Calculated properties

Calculations on IrRhNiAg (Cmm2) with PET-OMat-S (machine-learned potential) yield a volume of 14.6 Å³ per atom.

Calculations on Ge3S2Se2Te2 (P3m1) with rev-vdW-DF2 yield a volume of 23.2 Å³ per atom.

Calculations on TiGeO4 (I-4) with HSE06 yield a volume of 21.5 Å³ per atom.

Calculations on C4H12F4O2S2Pb2 (P-1) (at 4.5 GPa) with r2SCAN+rVV10 yield a volume of 9.5 Å³ per atom.

Calculations on Ba6Se4S (C2/m) ((100) in-plane biaxial strain of -1%) with PBEsol yield a volume of 37.2 Å³ per atom.

Calculations on Sc2Cd (I4/mmm) with PBEsol yield a volume of 22.0 Å³ per atom.

With SevenNet-l3i5 (machine-learned potential), we obtain for SbAl2NAs2 (Imm2) a volume of 20.6 Å³ per atom.

With HSE06, we obtain for Ni8GaGe2 (Immm) a volume of 11.5 Å³ per atom.

With PET-OMat-S (machine-learned potential), we obtain for Ti3Ga (I4/mmm) a volume of 16.4 Å³ per atom. When Ti3Ga (P63/mmc) is measured, the volume is 16.54 Å³/atom (diffraction).

Calculations on C6H4ClNO (P21) (at 1 GPa) with r2SCAN+D3(BJ) yield a volume of 10.4 Å³ per atom.

Calculations on Hf4NiP (P4/mcc) with HSE06 yield a volume of 17.9 Å³ per atom.

With PBEsol, we obtain for Hf5Zr3Pt2Cu2 (Cm) a volume of 18.8 Å³ per atom.

Calculations on elpasolite CABB ((001) in-plane biaxial strain of -1.2%) with PBEsol yield a volume of 34.5 Å³ per atom.

With PET-MAD-S 1.6 (machine-learned potential), we obtain for In6PBi2Sb3 (Cm) (uniaxially strained by +2% along [001]) a volume of 34.6 Å³ per atom.

With PBEsol, we obtain for Sc3FeO6 (Cmc2_1) (ferromagnetic order) a volume of 10.9 Å³ per atom.

With PBEsol, we obtain for Sr6LiMgIn4 (C2/m) a volume of 32.8 Å³ per atom.

With r2SCAN+D3(BJ), we obtain for C10H12Cl2AuN4O2 (P-1) a volume of 10.3 Å³ per atom.

Calculations on Ti2Pt3S5Se5 (P3m1) with r2SCAN+D3(BJ) yield a volume of 20.4 Å³ per atom.

With PBEsol, we obtain for Mg2AlSi2 (Immm) (uniaxially strained by -1.6% along [010]) a volume of 17.7 Å³ per atom.

With MACE-MPA-0 (machine-learned potential), we obtain for Ir2PbGa2 (P6_3/mmc) a volume of 19.7 Å³ per atom.

With BEEF-vdW, we obtain for Hf3TaP4 (P3m1) a volume of 17.6 Å³ per atom.

Calculations on SrNiPdAlSi (Pma2) with r²SCAN yield a volume of 18.1 Å³ per atom.

Calculations on CaRuO3 (P63/mmc) with r²SCAN yield a volume of 11.9 Å³ per atom. As measured, CaRuO3 (Pnma) has a volume of 11.29 Å³/atom (diffraction).

With PBEsol, we obtain for KLi2Pb2Cl8 (P-1) a volume of 29.0 Å³ per atom.